Crystal, Space group, System, Theory, Remark, Result, expt.
Fe2RuBe2Si3, P4/mmm, -, DFT-r2SCAN, -, formation energy -0.33 eV/atom, -
PbSn2S5, Pnma, -, DFT-r2SCAN, -, electronic permittivity by r2SCAN 7.46, -
CaSn2(OH)6, R-3, -, DFT-r2SCAN, -, formation energy -1.41 eV/atom, -
Co4NiBe3GeSi, R3m, -, DFT-r2SCAN, -, bulk modulus 210 GPa, -
BaZn2As2, P-3m1, temperature: 300, "derived from AMSET without the carriers' screening of phonons (r2SCAN's bands fitted to HSE06's, with spin-orbit coupling), and from the phonons' Boltzmann equation (r2SCAN)", -, peak figure of merit with electrons at 600 K for the lattice scaled from 300 K 0.47, -
cubic germanium monosulfide(210), Fm-3m, -, DFT-r2SCAN, perhaps lowered by a distortion, surface energy 0.12 J/m2, -
TaNb2Sn, P-4m2, -, DFT-r2SCAN, -, shear modulus 40 GPa; Young's modulus 111 GPa, -
Na2PbNiO4, C2/c, -, r2SCAN+U, -, density 6.64 g/cm³; energy above competing phases 22 meV/atom, -
iron monoaluminide(101), P4/mmm, -, DFT-r2SCAN, -, surface energy 1.80 J/m2, -
Ru3OsSi4, Im-3m, -, DFT-r2SCAN, -, density 10.11 g/cm³; energy above competing phases 22 meV/atom; cohesive energy 6.28 eV/atom; states at Fermi level 0.12 per eV per atom, -
chalcopyrite MgSiAs2, I-42d, -, DFT-HSE06, -, calculated least direct gap 1.78 eV, optical gap 1.83 eV (at an unstated temperature)
Li4Mg4Pt3AuIn4, P-43m, -, DFT-PBEsol, -, volume 16.8 Å³/atom, -
Zn3NF3, Pm-3m, -, DFT-r2SCAN, -, volume 10.9 Å³/atom, -
Ba2HgPdO4, P4/mmm, -, r2SCAN+rVV10, -, formation energy -1.76 eV/atom, -
MgSb3, Im-3m, -, r2SCAN+rVV10, -, bulk modulus 58 GPa, -
LiGaGe2N4(102), I-42m, -, DFT-r2SCAN, -, ionization energy 5.83 eV, -
Ti3Sn7O20, Cmmm, temperature: 300, "Boltzmann equation in PET-MAD, on a structure that the potential relaxed and DFT didn't", -, "mean lattice thermal conductivity at 300 K by the Boltzmann equation in a learned potential 16.26 W/(m K); mean lattice thermal conductivity with one isotope of each element at 300 K by the Boltzmann equation in a learned potential 16.64 W/(m K); mean width of the phonons, as a share of their frequency, at 300 K by the Boltzmann equation in a learned potential 1.40 %; share of the lattice thermal conductivity that is tunnelling between modes at 300 K by the Boltzmann equation in a learned potential 5.00 %; share of the heat-carrying phonons' scattering that is by four-phonon collisions at 300 K by the Boltzmann equation in a learned potential 3.0 %; free path beyond which half of the heat is carried at 300 K by the Boltzmann equation in a learned potential 55.8 nm", -
Li4CuZnSi2, I-42d, -, DFT-r2SCAN, -, volume 12.8 Å³/atom, -
Hg2Ga4GeSiP8(023), Pm, -, DFT-r2SCAN, -, surface energy 0.64 J/m2, -
Te3Se(111), C2/m, -, r2SCAN+rVV10, -, work function 4.63 eV, -
W2Mn, I4/mmm, -, DFT-r2SCAN, -, net magnetic moment 0.00 μB/atom, -
CuSc6N4, I4/mmm, (001) surface, DFT-r2SCAN, -, surface energy 1.26 J/m2, -
Mg2Pd2GeTe(100), P-4m2, -, r2SCAN+rVV10, -, surface energy 0.99 J/m2, -
cubic magnesium stannide, -, temperature: 300, r2SCAN+rVV10, -, lattice thermal conductivity along c at 300 K by the Boltzmann equation in r2SCAN 8.64 W/(m K); rise in the lattice thermal conductivity in r2SCAN with dispersion forces at 300 K with one isotope of each element 6.5 %, "thermal conductivity 9.2 W/(m K) (antifluorite, 300 K)"
SrGeN2, P2_1/c, -, DFT-HSE06, -, net magnetic moment 0.00 μB/atom, -
Ba3W2O9, R-3c, temperature: 300, "Boltzmann equation in PET-MAD, on a structure that the potential relaxed and DFT didn't", -, "mean lattice thermal conductivity at 300 K by the Boltzmann equation in a learned potential 1.58 W/(m K); lattice thermal conductivity in its best direction at 300 K by the Boltzmann equation in a learned potential 1.82 W/(m K); lattice thermal conductivity in its worst direction at 300 K by the Boltzmann equation in a learned potential 1.46 W/(m K); ratio of the best direction's lattice thermal conductivity to the worst's at 300 K by the Boltzmann equation in a learned potential 1.24; mean lattice thermal conductivity with one isotope of each element at 300 K by the Boltzmann equation in a learned potential 1.59 W/(m K); mean width of the phonons, as a share of their frequency, at 300 K by the Boltzmann equation in a learned potential 3.20 %", -
Ni4Bi3(021), Cmcm, non-spin-polarized, r2SCAN+rVV10, -, surface energy 0.86 J/m2, -
LaPt2B, P6222, -, "r2SCAN, with independent particles", -, film's extinction coefficient k at 193 nm 2.05; film's refractive index n at 193 nm 1.62; thickness for an optical density of 3 at 193 nm 53 nm, -
Hg3BeS4(001), I-42m, -, DFT-r2SCAN, -, surface energy 0.29 J/m2, -
Cu3NiPd2O6, I4_122, temperature: 300, Boltzmann equation in r2SCAN, -, "mean width of the phonons, as a share of their frequency, at 300 K by the Boltzmann equation in r2SCAN 0.58 %; share of the lattice thermal conductivity that is tunnelling between modes at 300 K by the Boltzmann equation in r2SCAN 2.46 %", -
HgZn7Te8, F-43m, "wavelength: 670, thickness: 2500, diameter: 30, bias: 5, gap: HSE06, bands: semilocal", AMSET (on r2SCAN's bands), -, mobility of electrons in the photodiode 725.8 cm²/(V s); mobility of holes in the photodiode 63.9 cm²/(V s), -
TiNb2, P21/m, (211) surface, r2SCAN+rVV10, -, surface energy 2.43 J/m2, -